DFT results

* Nb2 O7 Sr2 [Fd3̄m]: GGA-PBEsol mean atomic volume 13.6 Å^3/atom [expt.: Nb2 O7 Sr2 (Cmc21): volume = 13.58 Å³/atom (diffraction)]